formula & symmetry & case & functional & result & observed \\
\hline
rocksalt LiF & - & - & GGA-PBEsol & shear modulus (Hill average) 53.79 GPa; Young's modulus (Hill average) 130.1 GPa; elastic constant C11 133.0 GPa; elastic constant C12 45.45 GPa; elastic constant C44 61.75 GPa & shear modulus = 45 GPa, Young's modulus = 116 GPa (cubic, polycrystal, 293 K), C11 = 112 GPa (rocksalt), C12 = 43 GPa (single crystal, 298 K), C44 = 63.64 GPa (NaCl type, single crystal, 298 K, adiabatic) \\
TlBiS2 & R-3m & under an applied pressure of 6 GPa & GGA-PBEsol & shear modulus (Hill average) 29.77 GPa; Young's modulus (Hill average) 78.59 GPa; elastic constant C11 118.4 GPa; elastic constant C12 42.48 GPa; elastic constant C13 62.02 GPa; elastic constant C33 86.53 GPa & - \\
rock-salt ScSb & Fm-3m & - & PET-OMAD-S (machine-learned potential) & shear modulus (Hill average) 36.36 GPa; Young's modulus (Hill average) 92.59 GPa; elastic constant C11 166.9 GPa; elastic constant C12 18.56 GPa; elastic constant C44 21.57 GPa; Poisson's ratio (Hill average) 0.273 & - \\
In3BP4 & P-43m & - & GGA-PBEsol & shear modulus (Hill average) 40.78 GPa; Young's modulus (Hill average) 105.0 GPa; highest zone-centre vibration of the computed cell 544.5 cm⁻¹; energy of mixing from InP and BP in the F-43m structure 201.1 meV/atom; Poisson's ratio (Hill average) 0.288; Vickers hardness (empirical estimate) 6.158 GPa & - \\
beta-H2CdO2 & - & +1% equibiaxial strain in (0001) & PBE+D3(BJ) & shear modulus (Hill average) 23.52 GPa; Young's modulus (Hill average) 60.42 GPa; elastic constant C11 107.8 GPa; elastic constant C12 50.60 GPa; elastic constant C13 22.27 GPa & - \\
WSiC2 & R3m & - & MACE-MPA-0 (machine-learned potential) & shear modulus (Hill average) 87.19 GPa; Young's modulus (Hill average) 224.4 GPa; elastic constant C11 317.0 GPa; elastic constant C12 85.49 GPa; elastic constant C13 123.5 GPa; elastic constant C33 282.1 GPa & - \\
A15 Mo3Si & Pm-3n & - & GGA-PBEsol & shear modulus (Hill average) 139.3 GPa; Young's modulus (Hill average) 356.4 GPa; elastic constant C11 503.8 GPa; elastic constant C12 151.5 GPa; elastic constant C44 119.0 GPa; Poisson's ratio (Hill average) 0.279 & Young's modulus = 294.2 GPa (293 K), C11 = 505 GPa (single crystal, nanoindentation), C44 = 130 GPa (single crystal, nanoindentation) \\
TaZr2TiN4 & P4/mmm & - & PET-OMat-S (machine-learned potential) & shear modulus (Hill average) 128.6 GPa; Young's modulus (Hill average) 332.4 GPa; elastic constant C11 536.9 GPa; elastic constant C12 135.2 GPa; elastic constant C13 130.2 GPa; elastic constant C33 535.1 GPa & - \\
B3 AlSb & - & - & GGA-PBEsol & shear modulus (Hill average) 29.17 GPa; Young's modulus (Hill average) 74.08 GPa; elastic constant C11 80.70 GPa; elastic constant C12 40.14 GPa; elastic constant C44 37.21 GPa & shear modulus = 31.9 GPa, Young's modulus = 79.4 GPa (zincblende, isotropic polycrystal average), C11 = 89.4 GPa (300 K), C12 = 44.3 GPa (300 K), C44 = 41.5 GPa (single crystal, 298 K, adiabatic) \\
B2 IrAl & - & under an applied pressure of 10 GPa & PET-OMAD-S (machine-learned potential) & shear modulus (Hill average) 133.7 GPa; Young's modulus (Hill average) 345.4 GPa; elastic constant C11 419.9 GPa; elastic constant C12 204.3 GPa; elastic constant C44 154.4 GPa; Poisson's ratio (Hill average) 0.292 & - \\
Ba4Te3S & Pm-3m & - & GGA-PBEsol & shear modulus (Hill average) 19.32 GPa; Young's modulus (Hill average) 48.83 GPa; highest zone-centre vibration of the computed cell 119.1 cm⁻¹; energy of mixing from BaS and BaTe in the Fm-3m structure 61.00 meV/atom; Poisson's ratio (Hill average) 0.264; longitudinal speed of sound in a polycrystal 3.452 km/s & - \\
Li2CuP & P63/mmc & - & PET-OMAD-S (machine-learned potential) & shear modulus (Hill average) 46.67 GPa; Young's modulus (Hill average) 112.0 GPa; elastic constant C11 176.6 GPa; elastic constant C12 42.40 GPa; elastic constant C13 16.76 GPa; elastic constant C33 91.00 GPa & - \\